First-principles data

Formula	Symmetry	Case	Functional	Remark	top zone-centre optical mode [cm^-1]	lab value
BaLaS2F	P4/nmm	-0.5% biaxial strain in the (100) plane	revPBE0	without LO-TO splitting	376	-
monoclinic CaH₄Se₂Br₂	C2/m	-	B3LYP	without LO-TO splitting	2399	-
rhombohedral Mn₂SrBa₂O₈	R3̄m	-1.5% equibiaxial strain in (0001)	HSE06	without LO-TO splitting	895	-
tetragonal In₂MgS₄	P4̄2m	same cell size and shape as MgIn₂Se₄	PET-MAD-S 1.6 (machine-learned potential)	without LO-TO splitting	293	-
Ba2HfPtO6	Fm-3m	-	r²SCAN	without LO-TO splitting	797	-
tetragonal In₂CoAgAu₂	P4̄m2	-	PBEsol	not the ground state; without LO-TO splitting	175	-
trigonal LuCa₂S₃	P3̄m1	-	PET-OMat-S (machine-learned potential)	without LO-TO splitting	294	-
InP	I4/m	at 2 GPa	PBEsol	without LO-TO splitting	366	InP (zinc blende, F-43m) at ambient pressure: highest zone-centre phonon = 305 cm⁻¹ (single crystal, 300 K, Raman scattering)
hexagonal Hg₃Pt₂Sr	P6/mmm	under +3.38% shear between [0001] and [112̄0]	MACE-MPA-0 (machine-learned potential)	without LO-TO splitting	149	-
triclinic Ga₂AgLiSe₃Te	P1	-	PBEsol	without LO-TO splitting	342	-
Ga2Te5	I4/m	-	PBEsol	without LO-TO splitting	227	-
Y2SiAlC	P4/mmm	-	PET-OMat-S (machine-learned potential)	without LO-TO splitting	787	-